In the lab, InP (F-43m) shows a band gap of 1.42 eV (zincblende, direct).
Q: What does HSE06@PBE give for ZB indium phosphide?
A: The calculated band-gap energy is 1.07 eV.

Q: What does PET-OMat-S (machine-learned potential) give for Ta4Co6RhCu [No. 8]?
A: The lowest optical phonon frequency at Γ (imaginary shown as negative) is -64.52 cm^-1.

Q: What does DFT (r2SCAN) give for Pb3SnTi2O9 [No. 65] (remark: doubtful)?
A: The m_h* (harmonic average over directions) is 0.533 mₑ.

Task: estimate the PET-MAD-S 1.6 (machine-learned potential) result for Al3PAs2 [No. 44].
Answer: E_f -0.65 eV per atom

Task: estimate the PBE+D3(BJ) result for InGa3Se3S [No. 156] (uniaxial strain ∥ [1-100]: +4.5%).
Answer: strain energy E_s 11.23 meV per atom and uniaxial stress (+ tensile, − compressive) 3.173 GPa

In the lab, NbC (Fm-3m) shows a volume of 11.16 Å³/atom (diffraction).
Q: What does MACE-MPA-0 (machine-learned potential) give for niobium carbide (NbC) [No. 187]?
A: The V/N is 11.8 Å3/atom.

Task: estimate the DFT (r2SCAN) result for Zr2TiS6 [No. 164].
Answer: average DOS within approximately ±0.2 eV of the Fermi level 0.264 states/eV per atom

Q: What does DFT (r2SCAN) give for RuCo3PdSi10 [No. 44]?
A: The E_f is -0.34 eV per atom.

Q: What does DFT (PBEsol) give for α-lithium nitride (+3% biaxial strain parallel to (10-10), zero out-of-plane strain)?
A: The average nearest-neighbor distance is 2.027 Å, the shortest center-to-vertex distance in the N coordination polyhedron is 1.982 Å and the d_max from N to its first coordination shell is 2.137 Å.

Task: estimate the MACE-MPA-0 (machine-learned potential) result for LiAgTa2O6 [No. 146].
Answer: isotropic shear modulus μ (Hill approximation) 64.76 GPa, polycrystalline Young's modulus (Hill) 163.0 GPa, single-crystal elastic constant C11 208.6 GPa, single-crystal elastic constant C12 61.05 GPa, single-crystal elastic constant C13 68.88 GPa and single-crystal elastic constant C33 197.0 GPa

When VN (face-centred cubic, Fm-3m) is measured, the density is 6.13 g/cm³.
Q: What does DFT (PBE) give for vanadium nitride (VN) [No. 186]?
A: The a-axis lattice constant is 3.006 Å, the cell length c is 5.472 Å, the calculated density is 5.037 g cm⁻³, the average nearest-neighbor distance is 1.866 Å, the shortest center-to-vertex distance in the V coordination polyhedron is 1.866 Å and the d_max from V to its first coordination shell is 1.941 Å.

Task: estimate the rVV10 result for Ga5SbSe2Te7 [P3m1].
Answer: E_f -0.17 eV per atom

In experiments on unstrained Si2N2O (Cmc21), the refractive index is 1.74 (at 589 nm, least principal value).
Task: estimate the DFT (PBE) result for disilicon dinitride oxide (Si2N2O) [No. 36] (+1% [001] uniaxial strain, lateral dimensions fixed).
Answer: lowest optical phonon frequency at Γ (imaginary shown as negative) 167.9 cm^-1, ⟨ε_∞⟩ 3.360 and zero-frequency electronic refractive index (directional average) 1.833

Q: What does DFT (PBE) give for Dy11Fe4Tl4In5 [Cmmm]?
A: The E_f is -0.29 eV per atom.

Q: What does DFT (PBE) give for Al3P2As [No. 156] (remark: without LO-TO splitting)?
A: The maximum zone-center phonon frequency (no LO-TO splitting) is 455 cm^-1.

Task: estimate the DFT (PBE) result for Na3Nd3CoP4 [P63mc].
Answer: a-axis lattice constant 9.077 Å and cell length c 6.976 Å

Task: estimate the PBEsol+U result for Ba3Ti2SnO9 [No. 65] (under an applied pressure of 2.5 GPa).
Answer: calculated band-gap energy 2.55 eV

Q: What does DFT (PBEsol) give for antimony (Sb) [No. 221]?
A: The ⟨v_F⟩ is 15.85 10⁵ m/s.

Task: estimate the DFT (PBE) result for LiSrLaSn3O9 [P3m1].
Answer: effective mass of electrons 0.20 mₑ

Q: What does DFT (PBE) give for PbCdSe2 [No. 166] (remark: without LO-TO splitting)?
A: The maximum zone-center phonon frequency (no LO-TO splitting) is 145 cm^-1.

In the lab, PtIn2 (Fm-3m) shows a volume of 21.48 Å³/atom (diffraction).
Task: estimate the DFT (PBE) result for PtIn2 [No. 225].
Answer: V/N 22.9 Å3/atom

Task: estimate the DFT (PBE) result for HfGe4SiN8 [No. 12].
Answer: effective mass of electrons 0.19 mₑ

Q: What does Stillinger-Weber (force field) give for Zn8S4Se3Te [No. 156] (remark: without LO-TO splitting)?
A: The maximum zone-center phonon frequency (no LO-TO splitting) is 452 cm^-1.

Task: estimate the MACE-MPA-0 (machine-learned potential) result for In2AlAsSb2 [No. 156].
Answer: E_f -0.13 eV per atom